DFT results

m-LaNbO4, Pd substitutional on Nb (Pd_Nb), 1/4 substitution / DD-RSH-CAM (remark: doubtful) / calculated largest Eg near the Fermi energy 2.480 eV; vs experiment: undoped LaNbO4 (monoclinic fergusonite, C2/c): band gap 4.35 eV (powder, UV-vis diffuse reflectance)
Cu2CdGeSe3Te (Cm), P substituting for Te, 1 in 4 / PBEsol / energy of substitution 0.37 eV
trigonal Au1 Bi2 Cu3 Sn2 (P3m1), neutral antisite Au on the Cu sublattice (Au_Cu) (next to 1 Au, 1 Cu and 6 Sn), 32-site supercell / PBEsol / electronic density of states near the Fermi level (within about 0.4 eV) 0.401 states/eV per atom
tetragonal O6 Re1 Sr3 (I4/m) / PBEsol / electronic density of states near the Fermi level (within about 0.4 eV) 0.401 states/eV per atom / spin polarization near the Fermi level 40.98 % / highest spin moment of any atom 0.422 μ_B
β-InSe, Au substitutional on Se (Au_Se), 1/16 substitution / r²SCANh / calculated energy gap between occupied and unoccupied states 0.000 eV
orthorhombic Mo1 Re1 S8 W2 (Imm2), Sb substitutional on W (Sb_W), 1/4 substitution / PBEsol+DMFT / largest long-lived d-shell local moment in the paramagnetic state 0.150 μ_B / largest unscreened (instantaneous) d-shell local moment 1.736 μ_B
kotulskite (PdTe), Ru substitutional on Pd (Ru_Pd), 1/16 substitution / PBEsol / energy of substitution 0.88 eV
cubic Nb1 Ta1 V1 W1 (F-43m) / HSE06 (remark: doubtful: it includes the strain energy of another functional's geometry) / formation energy from the elements 0.00 eV/atom
cubic In2 N1 Ni6 (Fm-3m), (111) facet, 4.3 Å thick layer / PBEsol / calculated E_gap 0.00 eV
tetragonal As2 Ba1 Nb1 Ni1 (I-4m2), neutral Ni self-interstitial (Ni_i), 25-atom cell, chemical potentials of the pure elements / HSE06 (remark: doubtful: it includes the strain energy of another functional's geometry) / E_form -0.32 eV
rhombohedral Al1 Ge2 O6 Ta1 (R3), sheet, 1L nanosheet / HSE06 / IP 6.55 eV
tetragonal Mn3 Ni2 (P4/mmm), (001) facet, 7.6 Å thick layer / r²SCAN+rVV10 / calculated E_gap 0.00 eV
tetragonal Ni8 Sb1 (I4/mmm), (001) facet, 3.6 Å thick layer / HSE06 / calculated E_gap 0.00 eV
orthorhombic Co5 Mo1 Ti6 (Immm) / BEEF-vdW (remark: doubtful: it includes the strain energy of another functional's geometry) / formation energy from the elements -0.34 eV/atom
monoclinic F6 In1 Rh1 (C2/m), sheet, 3L / optB88-vdW / electron affinity (EA) 6.00 eV
F2 H1 Tl1, (100) film, thickness ≈ 9 Å, indices referred to the ordered cell / sX-LDA / electron affinity (EA) 3.26 eV
P1 S2 Sc4 Si1, (100) film, around 10 angstroms thick, outermost scandium swapped out for indium / r2SCAN (remark: doubtful) / electronic density of states near the Fermi level (within about 0.2 eV) 0.190 states/eV per atom
cubic Co1 Ga1 Ir1 Sc1 (F-43m), (110) facet, 6.4 Å thick layer / BEEF-vdW (remark: doubtful: it includes the strain energy of another functional's geometry) / surface energy per unit area 1.72 J/m^2
monoclinic Ca2 Hf1 Sb4 Zr1 (P2/m), neutral antisite Zr on the Hf sublattice (Zr_Hf), 32-site supercell / r2SCAN / electronic density of states near the Fermi level (within about 0.4 eV) 0.213 states/eV per atom
Li2SnF6 (P42/mnm), (001) surface, 18.4 Å film / HSE06 / mean nearest-neighbour (NN) spacing 1.964 angstrom / slab thickness between the outermost nuclei 16.69 angstrom / minimum interatomic distance 1.864 angstrom
triclinic Hg1 S2 Sn1 (P-1), (110) facet, 9.2 Å thick layer / r²SCAN+SOC (remark: doubtful: it includes the strain energy of another functional's geometry) / surface energy per unit area 0.20 J/m^2
rhombohedral Se2 Ta1 (R-3m) / rVV10 / volume 23.2 Å³/atom; vs experiment: Se2 Ta1 (P63/mmc): volume 21.67 Å³/atom (diffraction)
monoclinic Mo1 S1 Se3 W1 (P2_1/m) / HSE06+D3 / average layer spacing d_avg 6.503 angstrom
hexagonal GdH3 (P-3c1), neutral Gd vacancy (V_Gd), 24-site supercell / HSE06 (remark: doubtful) / spin polarization near the Fermi level 19.57 %
orthorhombic Ag1 Cl3 Na2 (Immm), (100) facet, 7.9 Å thick layer / r2SCAN / electron affinity (EA) 3.03 eV
SrP2 (P21/c), As substituting for P (site 2 of 3), 1 in 24 / PET-OMat-S (machine-learned potential) / energy of substitution 0.16 eV
GaAl6P4As3 (R3m), neutral As vacancy (site 1 of 3), 42-atom cell, from the pure elements / HSE06 (remark: doubtful: it includes the strain energy of another functional's geometry) / E_form 4.51 eV
RbLiRuF6 (P312), (11-20) surface, 5.3 Å film / r2SCAN (remark: doubtful: the run may have ended in a false, metastable or unconverged electronic or spin state) / calculated E_gap 1.01 eV
rhombohedral Cu1 Hf4 Rh1 Ti3 Zr3 (R3m) / SOGGA / formation energy from the elements -0.09 eV/atom
rhombohedral K1 Rh1 Te2 (R-3m), neutral interstitial O atom (O_i), 28-atom cell, chemical potentials of the pure elements / r2SCAN / E_form -1.86 eV
tetragonal B2 Ti2 V1 (P4/mbm), neutral interstitial He atom (He_i), 30-atom cell, chemical potentials of the pure elements / PBEsol / E_form 2.90 eV
hexagonal Pd3 V1 (P6_3/mmc), (0001) facet, 4.4 Å thick layer / r2SCAN / mean nearest-neighbour (NN) spacing 2.553 angstrom / slab thickness between the outermost nuclei 2.326 angstrom / minimum interatomic distance 2.553 angstrom